HSE06 gives Cd4Hg3S6Se (space group Cm) (remark: doubtful: it includes the strain energy of another functional's geometry) an E_f of -0.52 eV atom⁻¹.
PBEsol gives a substitutional sulfur impurity at the nitrogen site (SN) in InN2Zr3 (space group P6_3/mmc) (1 out of 12) a DOS near E_F (about ±0.4 eV) of 0.439 states/eV per atom.
HSE06 gives Hf4N4O6TiZr (space group Cm) (remark: doubtful: it includes the strain energy of another functional's geometry) a formation energy referenced to the Amm2 phases of Hf2TiN2O3 and Hf2ZrN2O3 of 3.990 meV per atom.
LDA gives a substitutional bromine impurity at the tellurium site (BrTe) in MoSTe (space group P-6m2) (1 out of 8) (remark: doubtful) a net spin magnetisation per cell of 0.027 Bohr magnetons and a largest on-site spin moment of 0.005 Bohr magnetons.
In experiments on undoped CuCNS (P63mc), the band gap is 3.6 eV. PBEsol gives B substituting for Cu in CuCNS (space group P63mc) (1 in 8) (remark: doubtful: the moment doesn't fit the electron count, so bands are partly filled on this k-mesh) a theoretical max. energy gap near E_F of 0.854 eV and a theoretical gap between the highest occupied and lowest unoccupied levels of 0.000 eV.
HSE06 gives neutral antisite bismuth on the magnesium sublattice (BiMg) (site 2 of 2) in BiMg2O6Rh (space group R3) (cell size N_atoms = 40) (remark: doubtful: a missing or small moment may come from starting with too little spin, or none) a theoretical max. energy gap near E_F of 1.786 eV and a theoretical gap between the highest occupied and lowest unoccupied levels of 0.000 eV.
PBEsol gives the (100) CoSb2Sm surface (space group P4/nmm) (4.3 Å thick layer) a mean NN distance of 2.621 Å, a vertical distance between the film's topmost and bottommost nuclei of 3.137 Å and a minimum atomic pair distance r_min of 2.469 Å.
SevenNet-l3i5 (machine-learned potential) predicts that the (101) Ru4V5W surface (space group P4/mmm) (11.7 Å thick layer) has a surface energy γ of 2.31 J/m².
r2SCAN gives Ir4As4Te3Se (space group R3) a volume of 19.4 Å^3/atom.
PBEsol predicts that N4TiZr3 (space group I4/mmm) has a volume of 11.3 Å^3/atom.
vdW-DF-cx predicts that LaY2In (space group I-4m2) has a DOS near E_F (about ±0.2 eV) of 1.259 states/eV per atom and an average electron speed at the Fermi level of 2.613 10⁵ m/s.
r2SCAN gives a (11-20) film of CZr3 (~8 Å thick, outermost Zr replaced by Ti) a work function of 3.37 eV.